* 3R-MoS2 (R3m): GFN1-xTB (tight binding) (remark: doubtful: it relaxed to a cell whose proportions differ from the given one's by over 8%) G_VRH 26.11 GPa, Young's modulus E in the Hill approximation 67.25 GPa, elastic tensor component C11 151.0 GPa, elastic tensor component C12 44.15 GPa, elastic tensor component C13 12.33 GPa [experimental value: MoS2 (phase not stated): Young's modulus 270 GPa (ultrathin 2D layer)]
* wurtzite GaN (P63mc): r2SCAN calculated VBM–CBM gap 2.32 eV [experimental value: band gap 3.4 eV (hexagonal)]
* antiperovskite Fe3GaC, ferromagnetic configuration: PBEsol DOS within ~0.4 eV of EF 0.976 states/eV per atom, spin polarisation near the Fermi level -37.14 %, maximum site-projected spin moment 1.127 μ_B
* hexagonal ordered W0.5Mo0.5STe (P-6m2), -4.5% uniaxial deformation along [1-100]: rVV10 average Poisson strain 1.069 %
* trigonal Ga2AlP3 (P3m1): PBEsol unit-cell parameter a 3.855 Å, c-axis length 18.87 Å, mass per unit volume 3.547 g cm⁻³, average nearest-neighbor distance 2.358 Å, d_min(Ga–first shell) 2.353 Å, longest Ga bond length in the first coordination shell 2.361 Å
* SrAg2Si2 (I4/mmm), at 2 GPa: MACE-MPA-0 (machine-learned potential) atomic volume 20.3 A^3/atom [experimental value: SrAg2Si2 (I4/mmm) at ambient pressure: volume 20.11 Å³/atom (diffraction)]
* tetragonal W2Al (P42/mnm), under biaxial strain of +1% in the (110) plane: r2SCAN atomic volume 15.4 A^3/atom
* cubic Ge3P4 (Fd-3m): PBE DOS within ~0.4 eV of EF 0.483 states/eV per atom, G_VRH 9.18 GPa, Young's modulus E in the Hill approximation 26.46 GPa, elastic tensor component C11 81.02 GPa, elastic tensor component C12 70.80 GPa, elastic tensor component C44 13.59 GPa
* wurtzite MgO (P63mc): TPSS reciprocal of the direction-averaged inverse hole effective mass 0.982 m0
* Ru3Co (Immm): PBEsol atomic volume 12.8 A^3/atom
* tetragonal Ba3TaTi2O9 (P4/mmm): SevenNet-l3i5 (machine-learned potential) K0 138 GPa
* cubic Mg4ZrN4 (P-43m): PBEsol orientationally averaged electronic relative permittivity εr,∞ 5.948, polarization-averaged long-wavelength refractive index 2.439, extraordinary minus ordinary refractive index 0.000